crystal	symmetry	case	functional	remark	result	measured
alpha-manganese monosulfide	Fm-3m, cubic	at the lattice parameters of MgS	PBE	-	density of states within about 0.2 eV of the Fermi level 0.446 states/eV per atom; mean Fermi velocity 4.689 10⁵ m/s; spin polarisation near the Fermi level 15.57 %; largest spin moment on one atom 4.277 μB	unstrained MnS (α, Fm-3m): ordered moment 5 μB (for Mn, low temperature, neutron diffraction)
rhombohedral ZrNbCN	R3m, rhombohedral	-	PBEsol	-	density of states within about 0.2 eV of the Fermi level 0.328 states/eV per atom; mean Fermi velocity 6.766 10⁵ m/s	-
tetragonal Li<sub>2</sub>VTe<sub>2</sub>	P-4m2, tetragonal	-	r2SCAN	-	density of states within about 0.2 eV of the Fermi level 0.333 states/eV per atom; spin polarisation near the Fermi level 100 %; largest spin moment on one atom 2.539 μB	-
hexagonal Be<sub>5</sub>Hf	P6/mmm, hexagonal	-	vdW-DF-cx	-	density of states within about 0.2 eV of the Fermi level 0.230 states/eV per atom	-
hexagonal Ti<sub>4</sub>InAlO<sub>2</sub>	P-6m2, hexagonal	(10-10) in-plane biaxial strain of +0.8%	PBEsol+U	-	density of states within about 0.2 eV of the Fermi level 0.667 states/eV per atom	-
ZrTe2	P-3m1	+1% biaxial strain in the (0001) plane	r²SCAN+rVV10	-	density of states within about 0.2 eV of the Fermi level 0.266 states/eV per atom; mean Fermi velocity 4.956 10⁵ m/s	-
monoclinic MnFe<sub>2</sub>CoB<sub>2</sub>	Cm, monoclinic	-	PBE	-	density of states within about 0.2 eV of the Fermi level 0.736 states/eV per atom; spin polarisation near the Fermi level -11.69 %; largest spin moment on one atom 1.908 μB	-
monoclinic Pd<sub>2</sub>Ni<sub>2</sub>SiGe<sub>3</sub>	Pm, monoclinic	(001) in-plane biaxial strain of +1%	PW91	-	density of states within about 0.2 eV of the Fermi level 0.334 states/eV per atom; energy relative to the unstrained cell 1.462 meV/atom; mean in-plane stress, positive in tension 1.559 GPa	-
TiSSe	-	2D sheet	LDA	-	density of states within about 0.2 eV of the Fermi level 0.266 states/eV per atom	-
rhombohedral Pd<sub>4</sub>Al<sub>3</sub>Pb	R3, rhombohedral	-	WC	-	density of states within about 0.2 eV of the Fermi level 0.208 states/eV per atom	-
SnGe	P63/mmc	-	SCAN	doubtful	density of states within about 0.2 eV of the Fermi level 0.450 states/eV per atom	-
monoclinic RuCoNi	P2<sub>1</sub>/m, monoclinic	-	PBE	-	density of states within about 0.2 eV of the Fermi level 1.445 states/eV per atom; spin polarisation near the Fermi level -16.56 %; largest spin moment on one atom 1.066 μB	-
SrIn4	I4/mmm	-	PBE+D3(BJ)	doubtful	density of states within about 0.2 eV of the Fermi level 0.268 states/eV per atom	-
CuSe	P63/mmc	started as NiAs type	PBE+D3	-	density of states within about 0.2 eV of the Fermi level 0.649 states/eV per atom; mean Fermi velocity 5.358 10⁵ m/s	-
PtSn2	Fm-3m	on the lattice of PtAl2	PBEsol	-	density of states within about 0.2 eV of the Fermi level 0.285 states/eV per atom; mean Fermi velocity 7.818 10⁵ m/s	-
L12 Pd<sub>3</sub>Fe	-	-	PBE	doubtful	density of states within about 0.2 eV of the Fermi level 0.897 states/eV per atom	-
Zr2TiN3	P-3m1	-1.5% biaxial strain in the (0001) plane	r2SCAN	-	density of states within about 0.2 eV of the Fermi level 0.327 states/eV per atom	-
tetragonal CoNiAl<sub>2</sub>	P4/mmm, tetragonal	-	PBEsol	-	density of states within about 0.2 eV of the Fermi level 0.567 states/eV per atom; mean Fermi velocity 3.842 10⁵ m/s	-
manganese aluminum boride MAB phase	-	uniaxially strained by +2.4% along [100], zero transverse strain	PBE	-	density of states within about 0.2 eV of the Fermi level 0.532 states/eV per atom; spin polarisation near the Fermi level 31.26 %; largest spin moment on one atom 0.435 μB; uniaxial stress, positive in tension 10.15 GPa	unstrained Mn2AlB2 (Cmmm): ordered moment 0.71 μB (for Mn, at 1.6 K, by neutron diffraction)
gray tin (tin)	-	(001) in-plane biaxial strain of -1.5%	LDA	-	density of states within about 0.2 eV of the Fermi level 0.050 states/eV per atom; energy relative to the unstrained cell 3.195 meV/atom; mean in-plane stress, positive in tension -1.043 GPa	-
hexagonal Co<sub>2</sub>OS	P-6m2, hexagonal	P = 2.5 GPa	PW91	doubtful	density of states within about 0.2 eV of the Fermi level 0.561 states/eV per atom	-
NiAs-type chromium monotelluride	-	uniaxial [11-20] strain of +1%	WC	-	density of states within about 0.2 eV of the Fermi level 0.491 states/eV per atom; mean Fermi velocity 3.791 10⁵ m/s; spin polarisation near the Fermi level 58.47 %; largest spin moment on one atom 3.740 μB	unstrained CrTe (NiAs type, P63/mmc): ordered moment 2.45 μB (for Cr)
Ni2CuSn	F-43m	at 6 GPa	r²SCAN+rVV10	-	density of states within about 0.2 eV of the Fermi level 0.503 states/eV per atom; mean Fermi velocity 6.723 10⁵ m/s	-
orthorhombic SnC<sub>7</sub>	Pmm2, orthorhombic	P = 2 GPa	LDA	-	density of states within about 0.2 eV of the Fermi level 0.094 states/eV per atom	-